Computed values

We ran HSE06 hybrid DFT on CuNi4Sc (F-43m) and found that its volume per atom is 12.3 A^3/atom.

When CdMgTe2 (P-4m2) is calculated with r2SCAN meta-GGA, the volume per atom is 34.5 A^3/atom.

We ran SevenNet-l3i5 (machine-learned potential) on RuLiAs2O6 (R3) (remark: not the ground state; doubtful) and found that its volume per atom is 14.7 A^3/atom.

When unstrained Li3N (P6/mmm) is measured, the volume is 11.36 Å³/atom (diffraction). We ran DFT (PBEsol) on lithium nitride (Li3N) (Pm-3m) (-1.5% [001] uniaxial strain) and found that its volume per atom is 14.1 A^3/atom.

When BaGeF (R-3m) is calculated with r2SCAN meta-GGA, the volume per atom is 24.0 A^3/atom.

When BiTeF (P6_3mc) is calculated with PET-MAD-S 1.6 (machine-learned potential), the volume per atom is 28.0 A^3/atom.

When PtSi2 (Fm-3m) is calculated with PET-OMAD-S (machine-learned potential), the volume per atom is 15.9 A^3/atom.

We ran BLYP on MoHfGe (Pnma) and found that its volume per atom is 18.1 A^3/atom.

When Zn2Sb2O7 (C2/m) is calculated with SevenNet-0 (machine-learned potential), the volume per atom is 15.1 A^3/atom.

When CuTi4 (I4/m) is calculated with HSE06 hybrid DFT, the volume per atom is 16.1 A^3/atom.

When RuMoNb2 (Fm-3m) is calculated with HSE06 hybrid DFT, the volume per atom is 15.9 A^3/atom.

When TaNb2 (C2/m) (+0.5% [100] uniaxial strain) is calculated with HSE06 hybrid DFT, the volume per atom is 17.9 A^3/atom.